Simulation summary

- Hf$_2$ZrNi$_2$Pd$_2$As$_4$ [Fmm2]: r²SCAN+rVV10 average volume per atom 18.5 Å³/atom
- Mg$_4$Au$_2$Sn intermetallic [R$\bar{3}$m], (0001) facet, thickness t = 7.7 Å: HSE06 (remark: doubtful: it includes the strain energy of another functional's geometry) γ$_{surf}$ 0.75 J m⁻²
- Pd$_3$Cu$_3$Sn$_2$ intermetallic [Pmm2], point defect Pd$_\text{Cu}^{×}$ (site 1 of 2), simulation box of 32 atoms: r2SCAN mean density of states in a window of roughly ±0.4 eV centred on E$_F$ 0.346 states/eV per atom
- YRuSn3 [I4mm], (100) surface, 7.0 Å film: PBEsol (remark: doubtful: the cell's symmetry or starting geometry may have kept it from a lower structure) γ$_{surf}$ 0.96 J m⁻²
- ScHf$_5$C$_6$ (scandium hafnium carbide) [C2/m], (010) facet, thickness t = 14.7 Å: PBEsol mean density of states in a window of roughly ±0.2 eV centred on E$_F$ 0.321 states/eV per atom
- CaYAgCu intermetallic [F$\bar{4}$3m], point defect Ca$_\text{Y}^{×}$, 32-atom cell, μ$_i$ = μ$_i$(pure element): PBEsol defect formation enthalpy ΔH$_f$ 0.10 eV
- ZnTiSiO$_5$ [Cc]: r²SCAN+D3(BJ)-ATM calculated largest energy gap near the Fermi level 3.452 eV, calculated HOMO-LUMO gap 3.452 eV
- Ba$_2$SrCaTi$_4$O$_{12}$ [I4mm]: vdW-DF-cx (remark: doubtful: it includes the strain energy of another functional's geometry) alloy formation enthalpy from the P4mm parent compounds BaSrTi$_2$O$_6$ and BaCaTi$_2$O$_6$ 1.069 meV/atom
- Pb$_3$STe$_2$ [C2/m]: MACE-MPA-0 (machine-learned potential) average volume per atom 32.6 Å³/atom
- ZrTiS$_2$Se$_2$ [Cm]: rVV10 maximum zone-centre phonon frequency ω$_{max}$ of the modelled cell 322.8 cm⁻¹
- Ga$_2$Te$_5$ (gallium telluride) [I4/m], point defect Pd$_\text{Te}$ (4-fold site), on 1 of 20 sublattice sites: PBE0 calculated largest energy gap near the Fermi level 2.179 eV, calculated HOMO-LUMO gap 2.179 eV [lab value: Ga2Te5 (I4/m): smallest direct gap = 1.36 eV (film, optical absorption corrected for scattering)]
- Nb$_3$S$_4$ (niobium sulfide) [P6$_3$/m], point defect Rh$_\text{Nb}$, on 1 of 12 sublattice sites: r2SCAN mean density of states in a window of roughly ±0.4 eV centred on E$_F$ 0.409 states/eV per atom
- TiPtO$_4$ (titanium platinum oxide) [I4$_1$md], point defect F$_\text{O}$ (next to 2 Pt and 1 Ti), on 1 of 24 sublattice sites: r²SCAN+D3(BJ)-ATM energy of substitution 0.00 eV
- AgCu$_8$In$_3$ intermetallic [P3m1], point defect V$_\text{Cu}^{×}$ (site 4 of 4), 36-atom cell, μ$_i$ = μ$_i$(pure element): PBEsol defect formation enthalpy ΔH$_f$ 0.89 eV
- MnCo$_4$Ge$_6$ (manganese cobalt germanide) [I$\bar{4}$2m], point defect Ga$_\text{Ge}$ (4-fold site), on 1 of 18 sublattice sites: PBEsol+DMFT max. long-lived d moment (PM state) 3.974 μ_B, max. instantaneous d moment 4.058 μ_B
- SrFeB (strontium iron boride) [P4/nmm]: optB88-vdW total magnetic moment per atom 0.25 μB per atom